Formula  Symmetry  Case  experimental value  Theory  Result
CrAsTe3  R-3m  -  -  r2SCAN+rVV10  formation enthalpy -0.20 eV/atom
rhabdophane-type LaPO4  -  -  LaPO4 (P21/c): bulk modulus = 125 GPa (single crystal, high-pressure single-crystal X-ray diffraction)  PET-MAD, Reuss's bound at 300 K (on a structure that the potential relaxed and DFT didn't)  Reuss bulk modulus at room temperature from a machine-learning interatomic potential 89 GPa
rubidium lithium indium oxide (Rb2Li3In3O7)  P31m  -  -  DFT (r2SCAN)  calculated smallest direct band-gap energy E_g,dir 2.71 eV
CuAu-ordered CuAlS2  -  -  -  r2SCAN+rVV10  net magnetization 0.00 μB per atom
Sb2O3  Pnma  -  Sb2O3 (cubic, Fd-3m): formation enthalpy = -708.8 kJ/mol, or -1.469 eV/atom (298 K)  DFT (PBE)  formation enthalpy -1.07 eV/atom
cesium bismuth indium chloride (Cs2BiInCl6)  Fm-3m  -  -  hybrid DFT (HSE06)  calculated E_gap 1.60 eV
CsNa2Au3S3  Pmma  -  -  r2SCAN+rVV10  formation enthalpy -0.78 eV/atom
CsCo2O4  I-4  -  -  r2SCAN+U  formation enthalpy -1.17 eV/atom
UO2Cl  Pmma  -  -  r2SCAN+rVV10  maximum local moment m_max 0.86 Bohr magnetons; μ_0M_s 0.00 T; energy by which FM order is favored over the best competing order -11 meV per magnetic atom
barium zirconium nitride (BaZrN2)  P4/nmm  -  -  G0W0 from r2SCAN, before the exciton  calculated QP gap E_g (G₀W₀, no e–h interaction) 2.18 eV
Hg3SCl2  P-1  -  -  hybrid DFT (HSE06)  calculated E_gap 2.88 eV
brannerite-type MnV2O6  C2/m  gap: HSE06, wavelength: 589, thickness: 500  -  r2SCAN+U with independent particles and HSE06's gap, at 589 nm  refractive index at 589 nm (for photon energies below the direct gap) 2.69; refractive-index anisotropy Δn at 589 nm (when below the direct energy gap) 0.399